Computed values

r2SCAN meta-GGA run on Ba4Y2ScAlSe10 [Cm, monoclinic] finished: hole mass (harmonic mean over directions) = 0.514 m_e
CHGNet 0.3.0 (machine-learned potential) run on MoSe2, two-dimensional crystal, in-plane strain: -0.5%, biaxial finished: lowest optical phonon at the zone centre (negative if imaginary) = 121.3 cm⁻¹
r2SCAN meta-GGA run on WRuO4 [P-42_1m, tetragonal] finished: calculated band gap = 0.30 eV
PBE0 run on ordered ZnSe0.4Te0.6 [I-4m2, tetragonal] finished: calculated band gap = 2.64 eV
HSE03 run on BiSb3Se3Te3 [R3m, rhombohedral] finished: calculated smallest direct gap = 0.197 eV
HSE03 run on PbMgSeTe [R3m, rhombohedral] finished: calculated band gap = 0.77 eV
PBE+U run on Sr4VRe2O12 [R-3, rhombohedral] finished: energy of formation = -2.77 eV per atom
DFT-LDA run on TiPTe3, two-dimensional crystal (remark: doubtful: it includes the strain energy of another functional's geometry) finished: energy of formation = -0.22 eV per atom
DFT (PBE) run on Mn2FeCuSb2 [R3m] finished: calculated band gap = 0.00 eV
GFN1-xTB (tight binding) run on ZrWS4 [P-6m2, hexagonal] (remark: doubtful: it relaxed to a cell whose proportions differ from the given one's by over 8%) finished: volume = 19.0 Å³ per atom
DFT (PBE) run on Sn4HfGe3 [P3m1, trigonal] finished: volume = 31.3 Å³ per atom
DFT (PBEsol) run on HfO2 [P42/mnm], on the lattice of NbO2 finished: mean distance to the nearest neighbour = 2.018 Å, mean distance from the Hf site to its 6 nearest neighbours = 2.035 Å
GW (G0W0@PBEsol) run on cinnabar HgTe finished: calculated band gap = 1.09 eV [experiment: HgTe (zincblende, F-43m): band gap = 0.0 eV (298 K, zero-gap, direct)]
DFT (PBE) run on ordered Sn0.5Ge0.5Se0.5Te0.5 [Pmm2, orthorhombic] finished: energy of formation = -0.22 eV per atom
DFT (PBEsol) run on ordered Sc0.4In0.2Al0.4N [C2/m, monoclinic] (remark: doubtful) finished: hole mass (harmonic mean over directions) = 0.690 m_e
r2SCAN meta-GGA run on SrAl2TiO6 [P4/mmm] finished: hole mass (harmonic mean over directions) = 0.674 m_e
vdW-DF-cx run on Ge2InTaO6 [P4/mmm, tetragonal] finished: calculated smallest direct gap = 1.649 eV
PW91 run on K5CuSe3 [P-62m, hexagonal] (remark: doubtful) finished: hole mass (harmonic mean over directions) = 4.547 m_e
DFT (PBE) run on MoSeTe [P-6m2] finished: hole mass (harmonic mean over directions) = 0.776 m_e
DFT (PBE) run on PdNiSn2 [P-3m1, trigonal] finished: volume = 19.0 Å³ per atom
DFT (PBE) run on CdNiSi2O6 [C2/c, monoclinic] finished: mean electron mass = 2.93 electron masses
MACE-MPA-0 (machine-learned potential) run on GaSe [I4/mcm, tetragonal], uniaxial strain ∥ [110]: +1.2% finished: energy relative to the unstrained cell = 0.522 meV/atom, uniaxial stress, positive in tension = 0.571 GPa
HSE06@PBE run on GeSi2 [I-4m2], +2% uniaxial strain along [001], other dimensions held finished: calculated smallest direct gap = 1.329 eV
DFT-LDA run on zincblende GaSb [F-43m, cubic], uniaxial strain ∥ [001]: -1.6% (remark: doubtful: the gap is so narrow that the bands may be crossed or inverted) finished: calculated band gap = 0.06 eV [experiment: unstrained GaSb (zincblende, F-43m): band gap = 0.81 eV (4 K)]